Computed values

DFT-r2SCAN gives cubic CuMn2Te4 (210) (Fd-3m, cubic) a specific surface energy of 0.4 J/m².
DFT-r2SCAN predicts that antifluorite magnesium germanide (111) has an ionization potential (IP) of 3.3 eV.
r²SCAN+rVV10 predicts that Mo2TeSe3 (Pbcm) has a bulk elastic modulus of 45 GPa.
DFT-r2SCAN gives tetragonal Ag3Cd (I4/mmm, tetragonal) a phonon-limited resistivity at 300 K along the most conductive direction (r2SCAN) of 2.91 uOhm cm.
DFT-r2SCAN gives monoclinic BaF8Sc2 (11-1) (C2/m, monoclinic) a specific surface energy of 0.5 J/m².
DFT (LDA) predicts that pyrochlore lanthanum hafnate (Fd-3m, cubic) (remark: without LO-TO splitting) has a highest phonon wavenumber at q = 0 (without LO–TO splitting) of 764 cm⁻¹. Measurements on it find a highest zone-centre phonon of 755 cm⁻¹ (pyrochlore, powder, highest Raman-active mode, F2g, Raman spectroscopy).
DFT-r2SCAN predicts that ScAgSn2 (P4/mmm) has an average interband ε_2 from 800 to 2500 nm of 41.3, a spectrally averaged (700–1350 nm) volume-normalised absorption of a small nanosphere in water of 4.7 μm² per μm³ and a spectrally averaged (400–700 nm) volume-normalised absorption of a small nanosphere in water of 14.8 μm² per μm³.
DFT-r2SCAN gives monoclinic O40Sr4Ta25 (P2/m, monoclinic) an average interband ε_2 from 800 to 2500 nm of 5.3, a spectrally averaged (700–1350 nm) volume-normalised absorption of a small nanosphere in water of 6.3 μm² per μm³ and a spectrally averaged (400–700 nm) volume-normalised absorption of a small nanosphere in water of 13.7 μm² per μm³.
r²SCAN+rVV10 gives tetragonal As4CdIn2Sn (211) (I-42m, tetragonal) a specific surface energy of 0.8 J/m².
DFT-HSE06 predicts that orthorhombic CuLa4LiO8 (Cmmm, orthorhombic) has a magnetization M of 0.0 μB per atom.
DFT-r2SCAN gives tetragonal HfNi2Si3 (114) (I4/mmm, tetragonal) (spin polarisation off) a specific surface energy of 1.9 J/m².
DFT-r2SCAN predicts that rhombohedral Ga6Mg2Mn (R-3m, rhombohedral) has a calculated density of 5.40 g/cc, a formation energy ΔE_cp relative to the most competing phases of 75 meV/atom, a cohesive energy per atom of 2.72 eV per atom and a total density of states (TDOS) at E_F of 0.26 per eV per atom.
DFT-r2SCAN predicts that hexagonal Ga(IO3)3 (gallium iodate) (P6_3, hexagonal) has a calculated density of 5.15 g/cc, a formation energy ΔE_cp relative to the most competing phases of -42 meV/atom and a cohesive energy per atom of 3.10 eV per atom.
r²SCAN+U gives monoclinic CaCu2O6Sc2 (C2/m, monoclinic) an atomic volume of 11 A^3/atom.
DFT-r2SCAN predicts that NaLa3Te4 (I4/mmm) has a calculated density of 5.78 g/cc, a formation energy ΔE_cp relative to the most competing phases of -3 meV/atom and a total density of states (TDOS) at E_F of 0.47 per eV per atom.
strained cells' levels (r²SCAN, without spin-orbit coupling) predicts that defect chalcopyrite cadmium indium telluride (I-4, tetragonal) has an electron deformation potential of 2.7 eV.
an optimally tuned hybrid with spin-orbit coupling gives sulvanite copper niobium selenide a computed band-gap energy of 2.5 eV. As measured, it has a band gap of 2.14 eV (powder, optical absorption).
Boltzmann equation in r²SCAN predicts that SrCrReO6 (P312) has an off-diagonal share of the lattice thermal conductivity at 300 K from r2SCAN Boltzmann transport of 3.87 % and a mean fractional phonon linewidth ⟨Γ/ω⟩ at T = 300 K from r²SCAN of 1.8 %.
DFT-HSE06 gives monoclinic Ba2EuNbO6 (C2/m, monoclinic) a computed band-gap energy of 3.7 eV.
DFT-r2SCAN predicts that TaNb3Ga2C2 (P3m1) has an average interband ε_2 from 800 to 2500 nm of 24.2, a spectrally averaged (700–1350 nm) volume-normalised absorption of a small nanosphere in water of 5.9 μm² per μm³ and a spectrally averaged (400–700 nm) volume-normalised absorption of a small nanosphere in water of 10.7 μm² per μm³.
DFT-r2SCAN predicts that the (100) surface of Sc6CP2 (P21/c) has a work function φ of 2.8 eV.
MS2 gives tetragonal Cu2SnY2 (P4/mbm, tetragonal) an enthalpy of formation of -0.5 eV per atom.
DFT-r2SCAN gives the (113) surface of Sr3W2O9 (C2/c) an ionization potential (IP) of 6.9 eV.
DFT-HSE06 gives Sr3AlO4F (I4/mcm) a computed direct gap E_g^dir of 6.30 eV.